Calculated properties

formula; space group; experimental value; functional; remark; ω_max(Γ) [cm⁻¹]
monoclinic Sn₂ZrSiO₈; C2/m, #12; -; MACE-MPA-0 (machine-learned potential); without LO-TO splitting; 757
tetragonal NbP (niobium monophosphide); I4₁md, #109; highest zone-centre phonon 391 cm⁻¹ (single crystal, Raman at room temperature); DFT (r2SCAN); without LO-TO splitting; 389